Calculated properties

## ScTi$_4$N$_5$ (Immm)
r2SCAN results
shear modulus: 194 GPa
Young's modulus: 472 GPa

## FePd$_5$ (Cmmm)
r2SCAN results
shear modulus: 66 GPa
Young's modulus: 177 GPa

## CdZn$_2$Te$_2$Se (Cmc2$_1$)
r2SCAN+rVV10 results
density: 5.68 g/cm³
energy above competing phases: 24 meV/atom
cohesive energy: 2.65 eV/atom

## Sm3GaO6 (Cmc21)
the Hubbard-I limit (on PBEsol, with multiplets scaled to measurement) results
f ion's valence in the Hubbard-I limit: 3
energy to bring an electron from the filled bands into the f shell, in the Hubbard-I limit: 4.5 eV

## Ti$_3$B$_4$ (Immm)
PBEsol results
energy of formation: -0.99 eV per atom

## SrCa$_3$O$_4$ (Pm$\bar{3}$m), beryllium interstitial defect (Be$_\text{i}$)
the study of a defect (r2SCAN, against HSE06's band edges) results
defect's formation energy in mid-gap, under the growth that favours it: 0.40 eV
interstitial's formation energy in mid-gap, from its element: 0.33 eV

## RbNb$_4$O$_6$ (P4/mmm)
r2SCAN results
energy of formation: -2.46 eV per atom

## Ca$_7$Sc$_{16}$VSe$_{32}$ (C2/m), (22$\bar{1}$) surface
r2SCAN results
surface energy: 0.42 J/m²

## scheelite-type zirconium orthogermanate
HSE06 results
calculated band gap: 5.79 eV

## Ti2NbAl (Cmcm), (001) surface, slab: large
r2SCAN results
adsorption energy of F by r2SCAN: -2.86 eV

## NiAs-type MgTe (P63/mmc), Cu on Mg's site
the study of a defect (r2SCAN+rVV10, along one configuration coordinate) results
width of the defect's emission band at half its height, at 300 K: 0.35 eV
defect's Huang-Rhys factor: 35.2

## LaIrO$_4$ (P2$_1$/c)
r2SCAN results
shear modulus: 35 GPa
Young's modulus: 96 GPa